Calculated properties

Ca1 Ga4 O7 (Pmn21)
functional: r²SCAN
static dielectric constant ε_0: 12.6

aluminate sodalite Sr4Al6O12S
functional: r²SCAN
static dielectric constant ε_0: 9.3

F3 Y1 (P63/m)
functional: r²SCAN
static dielectric constant ε_0: 7.2
measured: F3 Y1 (Pnma): static permittivity 9.723 (along b, 295 K, polarized infrared reflectance)

RbH2PO4·H2O (P21/c)
functional: r²SCAN
static dielectric constant ε_0: 5.7

Bi1 Mn1 O3 (Pnma)
functional: r²SCAN+U and HSE06
static dielectric constant ε_0: 73.2
measured: Bi1 Mn1 O3 (monoclinic distorted perovskite, C2/c): static permittivity 18.5 (single crystal, 300 K, infrared reflectivity)

alpha-BaB2O4
functional: r²SCAN
static dielectric constant ε_0: 6.9
measured: BaB2O4 (β, R3c): static permittivity 8.1 (single crystal, along c, unclamped)

LiClO4·H2O (C2/c)
functional: r²SCAN
static dielectric constant ε_0: 5.9

Ge1 O2 (Pna21)
functional: r²SCAN
static dielectric constant ε_0: 5.1
measured: Ge1 O2 (P42/mnm): static permittivity 14.5 (single crystal, in the basal plane, infrared reflectance)

Ba2 Mg1 P2 (Ibam)
functional: r²SCAN and r²SCAN+rVV10
static dielectric constant ε_0: 19.9

S2 Si1 Sr2 Te2 (P21/m)
functional: r²SCAN and r²SCAN+rVV10
static dielectric constant ε_0: 12.4

LuBiO3 (R3c)
functional: r²SCAN
static dielectric constant ε_0: 27.1

rock-salt CsF (Fm-3m)
functional: r²SCAN
static dielectric constant ε_0: 8.4
measured: static permittivity 8.08 (NaCl structure, 300 K)

Ba3 Ir1 O6 Sc1 (R-3c)
functional: r²SCAN
static dielectric constant ε_0: 15.2

ordered Sr0.5Ca0.5O2 (C2/m)
functional: r²SCAN
static dielectric constant ε_0: 11.4

ordered Cd0.5Zn0.5Te (Cm)
functional: r²SCAN and r²SCAN+rVV10
static dielectric constant ε_0: 10.5

santite (KB5O6(OH)4·2H2O)
functional: r²SCAN and r²SCAN+rVV10
static dielectric constant ε_0: 4.2
measured: static permittivity 4.6 (orthorhombic, along y, clamped)